Compound; Symmetry; Theory; Average volume per atom [Å³/atom]; measured
CoAlSi2; I-4m2; r2SCAN meta-GGA; 14; -
tetragonal LiAuF4 (lithium gold fluoride); I4/mcm; r²SCAN+rVV10; 14; LiAuF4 (C2/c): volume 12.22 Å³/atom (diffraction)
cubic Na2LiAs (sodium lithium arsenide); F-43m; r²SCAN+rVV10; 19; -
rocksalt BiLa; -; r²SCAN+rVV10; 36; -
rhombohedral Mn2CrI7 (manganese chromium iodide); R-3m; r²SCAN+rVV10; 36; -
orthorhombic MoCr2C2 (molybdenum chromium carbide); Cmcm; r2SCAN meta-GGA; 10; -
hexagonal Pd2Ga intermetallic; P6/mmm; r2SCAN meta-GGA; 15; Pd2Ga (Pnma): volume 14.54 Å³/atom (diffraction)
orthorhombic NaAgMoO4 (sodium silver molybdenum oxide); Cmcm; r2SCAN meta-GGA; 15; -
hexagonal NbIn7S2 (niobium indium sulfide); P-6m2; r²SCAN+rVV10; 24; -
Cs2AgMnF6; I4/mmm; r²SCAN+U; 17; -
tetragonal Cs2PbCuF6 (cesium lead copper fluoride); I4/mmm; r2SCAN meta-GGA; 18; -
monoclinic Mn2Fe6O11 (manganese iron oxide); C2/m; r2SCAN meta-GGA; 11; -
tetragonal SrIr3Sn4 intermetallic; P4/mmm; r2SCAN meta-GGA; 22; -
monoclinic SrMn2F6 (strontium manganese fluoride); C2/m; r²SCAN+U; 16; -
RaCeF6; R-3m; r2SCAN meta-GGA; 18; -
MnICl; Pmn21; r²SCAN+U+rVV10; 28; -
rhombohedral BiAu3S3 (bismuth gold sulfide); R-3c; r²SCAN+D4; 24; -
rhombohedral CCl2Cr3N; R3m; r²SCAN+rVV10; 13; -
orthorhombic KTl2CuO2 (potassium thallium copper oxide); Pnnm; r²SCAN+rVV10; 22; -
hexagonal Ho3Mg3CuGa2 intermetallic; P-62m; r2SCAN meta-GGA; 22; -
trigonal NiMnI (nickel manganese iodide); P-3m1; r²SCAN+rVV10; 22; -
rhombohedral Au3S3Sb; R3c; r2SCAN meta-GGA; 23; -
tetragonal RbNaCdO2 (rubidium sodium cadmium oxide); I-4m2; r2SCAN meta-GGA; 19; -
orthorhombic K2Pt3Au intermetallic; Cmcm; r2SCAN meta-GGA; 20; -